{"formula": "Ba4ZrTaRu2O12", "sg": "R-3m", "case": "(0001) biaxial strain, ε = -1%", "xc": "DFT-r2SCAN", "average volume per atom [Å3/atom]": 14.1}
{"formula": "bcc Sb", "case": "at a pressure of 1 GPa", "experimental value": "Sb (R-3m) at ambient pressure: volume = 29.96 Å³/atom (4 K, diffraction)", "xc": "HSEsol", "average volume per atom [Å3/atom]": 25.1}
{"formula": "BaMg2Si2O7", "sg": "C2/c", "case": "(001) biaxial strain, ε = +3%", "experimental value": "unstrained BaMg2Si2O7 (C2/c): volume = 13.19 Å³/atom (diffraction)", "xc": "rigid-ion Morse (force field)", "average volume per atom [Å3/atom]": 13.8}
{"formula": "C2H4N2Se2", "sg": "P21/c", "case": "at 2 GPa", "xc": "r²SCAN+D3(BJ)", "average volume per atom [Å3/atom]": 11.9}
{"formula": "Ge2SeTe", "sg": "Pmn21", "xc": "r²SCAN+rVV10", "average volume per atom [Å3/atom]": 26.2}
{"formula": "Ba-Ag-Ni-Al compound BaAgNiAl5", "sg": "C2/m", "case": "[010] axis strained uniaxially by +0.75%", "xc": "DFT-r2SCAN", "average volume per atom [Å3/atom]": 19.5}
{"formula": "Mg-La compound MgLa2", "sg": "I4/mmm", "xc": "mBEEF", "average volume per atom [Å3/atom]": 32.3}
{"formula": "Ni9AuSn2", "sg": "P4/mmm", "xc": "DFT-PBEsol", "average volume per atom [Å3/atom]": 12.3}